YbCu2Si2 [I4/mmm], (100) slab, 7.8 Å film
functional: r²SCAN
remark: doubtful
density of states within about 0.2 eV of the Fermi energy: 1.137 states/eV per atom

Ni8Te [I4/mmm], (001) slab, 5.4 Å film
functional: r²SCAN
density of states within about 0.2 eV of the Fermi energy: 1.123 states/eV per atom
near-E_F spin polarization: -66.06 %
largest local spin magnetic moment μ_spin: 0.752 μ_B

In4GaAl2P7 [Imm2], neutral aluminum vacancy defect (site 1 of 2), 28-atom cell
functional: r²SCAN
calculated energy separation between the highest filled and lowest empty states: 0.167 eV

Cs2YbCl4 [I4/mmm]
functional: PET-OMat-S (machine-learned potential)
G_VRH: 6.31 GPa
Young's modulus (Voigt–Reuss–Hill average): 16.76 GPa
C11: 42.55 GPa
C12: 5.53 GPa
C13: 6.56 GPa
C33: 26.94 GPa

Ta2V3Co [R-3m]
functional: MS-B86bl
density of states within about 0.4 eV of the Fermi energy: 1.068 states/eV per atom

MgVGaO4 [Imma], Mn substituting for V, 1 in 4
functional: optPBE-vdW
remark: doubtful: it includes the strain energy of another functional's geometry
substitution energy: 1.66 eV

RuAl2 [Fddd], iron replacing aluminum, 1 in 32
functional: HSE
calculated largest energy gap near the Fermi level: 0.285 eV
calculated energy separation between the highest filled and lowest empty states: 0.285 eV
total spin magnetic moment of the cell: 5 μ_B
largest local spin magnetic moment μ_spin: 3.650 μ_B
measured: undoped RuAl2 (Fddd): band gap 0.3 eV (polycrystal, 95% dense, Arrhenius fit of resistivity above 500 K)

Ba5Sr4 [I4/mmm], neutral strontium-on-barium antisite (next to 4 Ba and 4 Sr), 27-atom cell, Ba-rich
functional: optB88-vdW
remark: doubtful: it includes the strain energy of another functional's geometry
formation energy E_f: 0.01 eV